Calculated properties

formula; symmetry; system; functional; remark; result; experiment
MgZnSn4O10; Amm2; In substituting for Sn (site 1 of 2), 1 in 12; PBE+D3(BJ); -; maximum atom-resolved spin moment 0.144 μB; -
TaNbS4; P63/mmc; neutral Ta vacancy, 36-atom cell; rev-vdW-DF2; -; electronic density of states near the Fermi level (within about 0.4 eV) 0.525 states/eV per atom; -
beta-GaLiO2; -; (100)-oriented surface, 10.8 Å thick; HSE06; -; theoretical smallest direct gap 3.595 eV; bulk GaLiO2 (Pna21): band gap = 5.2 eV
B2 PtAl; Pm-3m; (110) surface, 19.7 Å film; optB88-vdW; doubtful: it includes the strain energy of another functional's geometry; surface energy γ 1.09 J m-2; -
Sn3Ag5Co4; P3m1; -; LDA; -; theoretical E_g 0.00 eV; -
LaRhGe3; I4mm; (100) surface, 8.8 Å film; MS2; -; electronic density of states near the Fermi level (within about 0.2 eV) 0.484 states/eV per atom; -
Ga6NP2As3; Cm; -; r²SCAN; -; average distance from Ga to the nearest atom 2.194 Å; -
TiGeSi; F222; (110)-oriented surface, 6.4 Å thick; LDA; doubtful: it includes the strain energy of another functional's geometry; surface energy γ 1.81 J m-2; -
B2NP; P3m1; (11-20)-oriented surface, 8.6 Å thick; revPBE; doubtful: it includes the strain energy of another functional's geometry; surface energy γ -0.25 J m-2; -
GeSiP2; Cm; atomically thin sheet, 2-layer-thick film; LDA; -; E_vac − E_CBM 4.32 eV; -
cristobalite-type BPO4; -; tin atom occupying a boron lattice site (Sn_B), 1 in every 8 substituted; PBEsol; -; "total magnetic moment per cell 1 μB; maximum atom-resolved spin moment 0.334 μB"; -
ZrHf4C5; C2/m; (110)-oriented surface, 12.3 Å thick; PBEsol; -; surface energy γ 3.83 J m-2; -
MoS2; -; neutral Mo vacancy in a sheet, under -2.4% of biaxial strain in its plane, 36-atom cell; PBE; -; "vertical height h between the lowest and highest atoms 3.180 Å; mean outward NN displacement Δr around the defect 0.006 Å; maximum host-atom displacement Δr_max 0.041 Å"; -
AlGa3N3P; Cm; (010)-oriented surface, 8.3 Å thick; rev-vdW-DF2; -; E_vac − E_CBM 4.07 eV; -
HfSSe; P3m1; Cl substituting for S, 1 in 9; RPBE; doubtful; "total magnetic moment per cell 0.411 μB; maximum atom-resolved spin moment 0.053 μB"; -
AlGaSb2; R3m; (11-20)-oriented surface, 6.5 Å thick; LDA; -; workfunction 4.84 eV; -
B2 CoFe; Pm-3m; (110) surface, 9.9 Å film; LDA; -; workfunction 4.95 eV; -
GaS; -; atomically thin sheet; PBEsol; doubtful; "mean nearest-neighbor separation 2.346 Å; average nearest-neighbor distance around Ga (CN = 4) 2.371 Å"; -
Zr2CSi; Pmc21; -; r²SCAN; -; "a-axis length 3.416 Å; unit-cell edge length b 5.066 Å; unit-cell parameter c 6.780 Å; density 6.300 g/cm³; mean nearest-neighbor separation 2.365 Å; average nearest-neighbor distance around Zr (CN = 7) 2.647 Å"; -
PdCo4; Immm; -; MACE-MPA-0 (machine-learned potential); -; bulk modulus B_0 182 GPa; -
GeSb2Se2Te2; -; neutral Se vacancy (6-fold site) in a sheet, 28-atom cell, from the pure elements; RPBE; doubtful: it includes the strain energy of another functional's geometry; defect formation energy 1.28 eV; -
half-Heusler BiCoZr; -; (110)-oriented surface, 4.3 Å thick; SevenNet-0 (machine-learned potential); -; surface energy γ 1.07 J m-2; -
Pb3CdSe4; R-3m; Bi substituting for Pb (site 1 of 2), 1 in 12; PET-OMat-S (machine-learned potential); -; energy of substitution 0.58 eV; -
BeLiAs; P4/nmm; -; PBE; -; "a-axis length 3.753 Å; unit-cell parameter c 6.217 Å"; a = 3.749, c = 6.219 Å (diffraction)